{"compound": "CaMg₃Se₄", "space_group": "Cm, No. 8", "method": "r2SCAN meta-GGA", "smallest first-neighbour distance of magnesium [Å]": 2.540, "longest Mg bond length in the first coordination shell [Å]": 2.659}
{"compound": "YZrB₄", "space_group": "P6/mmm, No. 191", "system": "1:1 superlattice", "method": "HSE12s", "bulk modulus B0 [GPa]": 210}
{"compound": "Tl₂SnMg₂Te₄", "space_group": "C2/m, No. 12", "method": "r2SCAN meta-GGA", "remark": "without LO-TO splitting", "highest-frequency Γ mode without LO–TO splitting [cm^-1]": 277}
{"compound": "3R-MoS₂", "system": "uniaxial strain ∥ [11̄00]: -2%", "method": "r²SCAN+D3(BJ)", "lowest zone-center optical phonon frequency (negative if imaginary) [cm^-1]": 290.0}
{"compound": "Ta₃TiC₂", "space_group": "P3̄m1, No. 164", "method": "GAM", "calculated electronic band gap [eV]": 0.00}
{"compound": "Cs₃F₂I", "space_group": "P3̄m1, No. 164", "method": "r2SCAN meta-GGA", "formation energy per atom [eV atom⁻¹]": -2.48}
{"compound": "CsAuZnSe₂", "space_group": "Cmme, No. 67", "system": "[001]–[100] shear strain: +1.12%", "method": "r2SCAN meta-GGA", "static relative permittivity": 9.6}
{"compound": "Cd₃TeS₂", "space_group": "C2, No. 5", "method": "r2SCAN meta-GGA", "length of lattice vector a [Å]": 20.92, "lattice parameter b [Å]": 4.252, "cell length c [Å]": 7.183, "density [g/cm3]": 5.846, "⟨dNN⟩ [Å]": 2.609, "conventional unit-cell parameter β [°]": 109.9}
{"compound": "Si₄GeC₃", "space_group": "P4̄3m, No. 215", "method": "OFR2", "volume [A^3/atom]": 12.7}
{"compound": "fluorite CdF₂", "space_group": "Fm3̄m, No. 225", "method": "r²SCAN+D4", "volume [A^3/atom]": 12.9, "lab value": "volume 13.03 Å³/atom (diffraction)"}
{"compound": "MgAuCu₂", "space_group": "I4/mmm, No. 139", "method": "HSE06 hybrid DFT", "formation energy per atom [eV atom⁻¹]": -0.25}
{"compound": "CaAg4Au", "space_group": "R3m", "method": "TPSS", "electronic DOS in a window of about ±0.4 eV centered on the Fermi energy [states/eV per atom]": 0.393}
{"compound": "ordered In₀.₅Al₀.₂₅Ga₀.₂₅Se", "space_group": "P1, No. 1", "method": "DFT (PBEsol)", "volume [A^3/atom]": 25.8}
{"compound": "AgPt₂Zn₂Ga₂", "space_group": "R3̄m, No. 166", "method": "DFT (PBEsol)", "intrinsic resistivity at 300 K [μΩ cm]": 11.4}
{"compound": "CsNaMoCl6", "space_group": "P312", "system": "-2.4% biaxial strain in the (0001) plane", "method": "MACE-MPA-0 (machine-learned potential)", "volume [A^3/atom]": 35.1}
{"compound": "ordered Sn₀.₅Ge₀.₄Si₀.₁", "space_group": "Imm2, No. 44", "system": "[001]–[100] shear strain: +1.5%", "method": "DFT-LDA", "calculated electronic band gap [eV]": 0.00}
{"compound": "K3BAsP", "space_group": "Cc", "method": "WC", "calculated electronic band gap [eV]": 1.58}
{"compound": "Zn₄InGaO₇", "space_group": "P6₃/mmc, No. 194", "system": "ε_biax = -2.4% in the (112̄0) plane", "method": "r²SCAN+D3(BJ)", "mean high-frequency relative permittivity": 4.114, "n_avg (long-wavelength limit, mean over directions)": 2.028}
{"compound": "anti-ThCr2Si2-type Gd₂BiO₂", "system": "uniaxial ε_[001] = +1%, ε⊥ = 0", "method": "DFT (PBEsol)", "lowest zone-center optical phonon frequency (negative if imaginary) [cm^-1]": 55.15}
{"compound": "ordered Sn₀.₆Ge₀.₄S₂", "space_group": "P3̄m1, No. 164", "system": "ε_biax = -1.6% in the (0001) plane", "method": "rVV10", "E(ε) − E(0) [meV/atom]": 5.197, "mean in-plane stress (negative in compression) [GPa]": -2.395}
{"compound": "AlB2-type LuB2", "space_group": "P6/mmm", "method": "r2SCAN meta-GGA", "calculated electronic band gap [eV]": 0.00}
{"compound": "CaBeAsH", "space_group": "P3m1", "method": "DFT (PBEsol)", "harmonic average of the effective mass of holes over crystal directions [m₀]": 0.374, "Hill shear modulus [GPa]": 55.85, "isotropic Young's modulus in the Voigt–Reuss–Hill (VRH) scheme [GPa]": 131.6, "stiffness matrix element C11 [GPa]": 173.9, "stiffness matrix element C12 [GPa]": 40.69}
{"compound": "Ir₂AsPO₈", "space_group": "Imm2, No. 44", "method": "vdW-DF-cx", "remark": "doubtful: the cell isn't fully relaxed", "total magnetic moment per atom [Bohr magnetons per atom]": 0.08}
{"compound": "Tl₂ZrCl₄IBr", "space_group": "Cm, No. 8", "system": "(001) plane strained biaxially by +4.5%, remaining dimensions unchanged", "method": "HSE06 hybrid DFT", "calculated smallest direct gap [eV]": 3.705}